According to r2SCAN meta-GGA, Zr6IrSb2 (P-62m, #189) (biaxially strained by -1.2% in the (0001) plane) has a cell volume per atom of 21.6 Å³/atom.

According to r2SCAN meta-GGA, Ni3O4 (Cmmm, #65) (biaxially strained by +3% in the (001) plane) has a cell volume per atom of 9.7 Å³/atom.

At the HSE06 hybrid DFT level, LaC2 (C2/c, #15) shows a cell volume per atom of 17.1 Å³/atom. Experiment gives LaC2 (I4/mmm) a volume of 16.95 Å³/atom (diffraction).

According to DFT (PBEsol), LaBiCu2O4 (P-3m1) has a cell volume per atom of 17.4 Å³/atom.

According to r2SCAN meta-GGA, Zr2Mo2CN3 (Imm2) (+0.5% uniaxial strain along [010]) has a cell volume per atom of 11.5 Å³/atom.

At the MACE-MPA-0 (machine-learned potential) level, NaZrPO5 (C2/c, #15) (biaxially strained by +1.2% in the (001) plane) shows a cell volume per atom of 13.6 Å³/atom.

According to r2SCAN meta-GGA, Ruddlesden-Popper Ba2ZrO4 (I4/mmm) has a cell volume per atom of 16.9 Å³/atom. When Ba2ZrO4 (I4/mmm) is measured, the volume is 17.16 Å³/atom (diffraction).

At the DFT (PBEsol) level, CuSbS2 (Pnma, #62) (3 GPa) shows a cell volume per atom of 19.2 Å³/atom. Experiment gives CuSbS2 (Pnma) at ambient pressure a volume of 20.70 Å³/atom (diffraction).

At the r2SCAN meta-GGA level, TaNb2MoC4 (P-1, #2) (chemically ordered, P-1) shows a cell volume per atom of 11.0 Å³/atom.

At the r2SCAN+D3(BJ) level, C18H22Al2O4Se2 (P-1, #2) (3 GPa) shows a cell volume per atom of 9.1 Å³/atom. Experimentally, C18H22Al2O4Se2 (P-1) at ambient pressure has a volume of 11.39 Å³/atom (163 K, diffraction).

According to r2SCAN+rVV10, Ge3Sb2Se2Te4 (R3m, #160) has a cell volume per atom of 27.9 Å³/atom.

At the r2SCAN meta-GGA level, ZnGa2Se4 (Fd-3m, #227) shows a cell volume per atom of 21.9 Å³/atom.

According to MACE-MPA-0 (machine-learned potential), Co2O3 (Ia-3, #206) has a cell volume per atom of 9.9 Å³/atom.

According to r2SCAN meta-GGA, WMoRuNi (Pmm2, #25) has a cell volume per atom of 13.9 Å³/atom.

At the PET-OMat-S+D3(BJ) (machine-learned potential) level, LaHfNO2 (Pmma, #51) (2.5 GPa) shows a cell volume per atom of 13.8 Å³/atom.

At the DFT (PBEsol) level, Sc2PdSi2 (C2/m, #12) (uniaxially strained by +2.4% along [001]) shows a cell volume per atom of 17.1 Å³/atom.